Simulation summary

LaY₂Cu (No. 123) | MACE-MPA-0 (machine-learned potential) | elastic modulus C44 29.84 GPa | polycrystalline Poisson's ratio ν (Hill average) 0.259 | polycrystalline longitudinal elastic wave velocity v_l 3.804 km/s | S-wave velocity of the polycrystalline material 2.169 km/s | Debye temperature derived from elastic moduli 236.6 K
MgY₄Zn₂Al (No. 166) | r2SCAN+D3(BJ)-ATM | average volume per atom 23.8 Å³ per atom
LaTi₂Ga₄, (100) surface slab, thickness: approx. 14 Å, indexing: ordered cell | HSE06 | E_vac − E_F 4.39 eV
Li3TaNb2Co3Al3 (Imm2) | r2SCAN+rVV10 | E_mix (ref. LiTaCoAl and LiNbCoAl, both F4̄3m) -0.248 meV per atom
HNiOCl (R3m), (010) surface, 9.7 Å film | HISS | magnetization M 0.50 μB/atom
Ba₇ZrCa₄Au₄ (No. 44), pair in the far arrangement | vdW-DF2 | mean density of states in a window of roughly ±0.4 eV centred on E_F 1.093 states/eV per atom
ordered Hf₀.₇₅Ti₀.₂₅Se₂ (No. 166), neutral O in an interstitial position (Oᵢ), 24-atom supercell, referenced to the pure elements | SevenNet-l3i5+D3(BJ) (machine-learned potential) | defect formation enthalpy ΔH_f -2.21 eV
LaTiGe (No. 129), (100) surface plane, 10.3-Å-thick slab | PBEsol | specific surface energy 1.38 J m⁻²
TiAl₂ (No. 59) | LDA | mean density of states in a window of roughly ±0.2 eV centred on E_F 0.721 states/eV per atom
ZrSn₃S₆Se₂ (No. 156), substitutional As on the S site (AsS) (site 4 of 6), site fraction 1/18 | rVV10 | total magnetic moment per cell 1 Bohr magnetons | largest atomic spin magnetic moment 0.283 Bohr magnetons
CaPdBN (No. 129), substitutional Ba on the Ca site (BaCa), site fraction 1/16 | rVV10 (remark: doubtful: it includes the strain energy of another functional's geometry) | substitution energy E_sub 1.04 eV
HfS₃ (No. 11), substitutional Ru on the S site (RuS) (site 2 of 3), 16.7% Ru doping | rev-vdW-DF2 (remark: doubtful: the cells may differ in a second way, such as a distortion that only some of them made, so their differences needn't come from the stated change) | calculated highest occupied to lowest unoccupied eigenvalue gap 0.000 eV
HfTe₅ (No. 8), ultrathin sheet, 1 layer thick | rVV10 | calculated min. direct gap 0.588 eV [lab value: bulk HfTe5 (Cmcm): band gap 0.01 eV (single crystal, 4.2 K, magneto-infrared Landau level spectroscopy)]
CaPdBi (No. 62), (100) surface plane, 7.4-Å-thick slab | PET-OMat-S (machine-learned potential) | specific surface energy 0.67 J m⁻²
WPd₅Cu₄ (No. 123) | optB88-vdW | mean density of states in a window of roughly ±0.2 eV centred on E_F 0.584 states/eV per atom
In2Ga2PSb3 (Cm), neutral In vacancy (site 3 of 4), 48-atom cell, from the pure elements | PBEsol (remark: doubtful) | defect formation enthalpy ΔH_f 1.19 eV
W₃Mo₃RhPt (No. 115) | r²SCAN | a 3.947 Å | lattice parameter c 7.919 Å
Ti₂InN MAX phase, substitutional Cd on the In site (CdIn), site fraction 1/8 | PBEsol | mean density of states in a window of roughly ±0.4 eV centred on E_F 0.519 states/eV per atom
SnTaVS6 (Cm), sheet, 1 layer | MS-B86bl (remark: doubtful: the average over energy may be far from the value at the Fermi level itself, and can even change the other way) | mean density of states in a window of roughly ±0.2 eV centred on E_F 0.127 states/eV per atom
Zr₂MnPt₉ (No. 123) | PBEsol+DMFT | largest local d moment surviving at long times in the paramagnet 4.217 Bohr magnetons | largest instantaneous d-shell moment m_inst 4.290 Bohr magnetons
ordered BaSe₀.₅Te₀.₅ (No. 59), (100) surface plane, 11.9-Å-thick slab | HSE06 | conduction band minimum below the vacuum level 2.17 eV
W2S3Se (P21/m), sheet, 2 layers | HSEsol | calculated min. direct gap 2.206 eV
Zr4RhCu3 (R-3m), neutral Zr vacancy (14-fold site), 32-atom cell | HSE06 | mean density of states in a window of roughly ±0.4 eV centred on E_F 0.610 states/eV per atom
TaPd₂ (No. 71), substitutional Ni on the Pd site (NiPd), site fraction 1/18 | PET-OMat-S (machine-learned potential) | substitution energy E_sub 0.46 eV
ordered Mg₀.₅Cd₀.₅Te (No. 8), (010) surface plane, 4.6-Å-thick slab | HSE06 | average nearest-neighbor distance 2.735 Å | film thickness (nucleus to nucleus) 2.813 Å | shortest interatomic distance 2.716 Å
Cr₅S₈ (No. 12) | vdW-DF-C09 (remark: not the ground state) | mean density of states in a window of roughly ±0.4 eV centred on E_F 0.467 states/eV per atom | degree of spin polarisation around E_F 39.21 % | largest atomic spin magnetic moment 2.517 Bohr magnetons
Ga₂Al₅As₄Sb₃ (No. 160), neutral Sb-on-As antisite defect (SbAs) (site 1 of 4), supercell of 42 atoms | r²SCAN | average nearest-neighbor outward relaxation at the defect site 0.137 Å | largest host-atom relaxation distance 0.173 Å
Mg₅Au₃ (No. 140) | PET-OMat-S (machine-learned potential) | enthalpy of formation -0.53 eV per atom
MgScZr₂C (No. 123), substitutional Mn on the Mg site (MnMg), site fraction 1/8 | HSE06 | substitution energy E_sub 0.12 eV
U₂Ru₂Sn (No. 127), (100) surface plane, 3.7-Å-thick slab | r²SCAN | specific surface energy 1.75 J m⁻²
IrInO₄ (No. 13), (001) surface plane, 10.6-Å-thick slab | r²SCAN | specific surface energy 1.42 J m⁻²
ZrCuGa (No. 216), (110) surface plane, 10.5-Å-thick slab | PBEsol | specific surface energy 2.11 J m⁻²